DFT results

AuV in P4/nmm, no. 129, under an applied pressure of 16 GPa by PBEsol => atomic volume 14.0 A^3/atom
ordered CdS0.2Te0.8 in I-4m2, no. 119 by r²SCAN => formation energy from the elements -0.60 eV per atom
Al2GaSb3 in P3m1, no. 156, under an applied pressure of 2 GPa by RS-DDH => calculated minimum direct energy gap 1.096 eV
ordered RbIn0.5Ga0.5H2 in Amm2, no. 38 by HSE06 => calculated band gap E_g 1.59 eV
GePdTa in P63mc, no. 186 by r²SCAN => formation energy from the elements -0.26 eV per atom
Al6AsP3Sb2 in P3m1, no. 156, -0.5% uniaxial deformation along [0001] by r²SCAN => unit-cell parameter a 4.049 Å, cell length c 19.96 Å, density 3.359 g/cm3, mean nearest-neighbour distance 2.445 Å, distance from antimony to the closest atom in its first coordination shell 2.569 Å, distance from Sb to its farthest first-shell neighbor 2.656 Å
ordered FeAl1.5Ga0.5 in C2, no. 5, +1% isotropic strain within the (001) plane by MN15 => calculated band gap E_g 2.05 eV
Fe3Pt8Ru in C2/m, no. 12 by AM05 (remark: not the ground state; doubtful: it includes the strain energy of another functional's geometry) => energy of mixing ΔE_mix (reference states: RuPt2 and FePt2, both in space group I4/mmm) 4.448 meV per atom
Nb2W5 in R-3m, no. 166 by r²SCAN => ρ_ph(300 K) in the ab plane 4.414 μΩ-cm, c-axis electron-phonon resistivity at 300 K 5.281 μΩ-cm, e-ph coupling constant 0.190, electronic mean free path at T = 300 K 22.25 nm
Cu2Ti in P4/nmm, no. 129 by LDA => calculated band gap E_g 0.00 eV
CHf2N3Ta2 in P4mm, no. 99, constrained to the Hf2Zr2CN3 lattice by vdW-DF3-opt2 => calculated band gap E_g 0.00 eV
CoPdZr4 in P4/mmm, no. 123 by r²SCAN => average DOS within approximately ±0.2 eV of the Fermi level 0.818 states/eV per atom, spin polarization near E_F 6.10 %, largest on-site spin moment 1.527 μB
BeSeTeZn in Pmc21, no. 26 by PET-MAD-S 1.6 (machine-learned potential) => Hill-averaged shear modulus G_H 34.57 GPa, VRH Young's modulus 86.29 GPa, highest phonon frequency at q = 0 for the cell used in the calculation 469.3 cm⁻¹, energy of mixing ΔE_mix (reference states: BeZnTe2 and BeZnSe2, both in space group Pmc21) 40.63 meV per atom, polycrystalline Poisson's ratio ν (Hill average) 0.248, polycrystalline longitudinal sound velocity 4.474 km s⁻¹
orthorhombic tridymite (silica) in C2221, no. 20, under an applied pressure of 1.5 GPa by r²SCAN => calculated minimum direct energy gap 6.458 eV [lab value: SiO2 (P42/mnm) at ambient pressure: optical gap = 8.75 eV (single crystal, 290 K, optical absorption threshold)]
Br5GaNa4 in I4/m, no. 87 by HSE06 => calculated minimum direct energy gap 3.822 eV
L12 MnNi3 in Pm-3m, no. 221, -2% uniaxial deformation along [110] by r²SCAN => average DOS within approximately ±0.2 eV of the Fermi level 0.481 states/eV per atom, mean carrier speed at the Fermi energy 4.630 10⁵ m/s, spin polarization near E_F -23.67 %, largest on-site spin moment 3.594 μB, strain-induced change in total energy 4.186 meV per atom, uniaxial stress σ (positive in tension) -6.175 GPa [lab value: unstrained MnNi3 (Pm-3m): ordered moment = 3.2 μB (for Mn, ordered alloy)]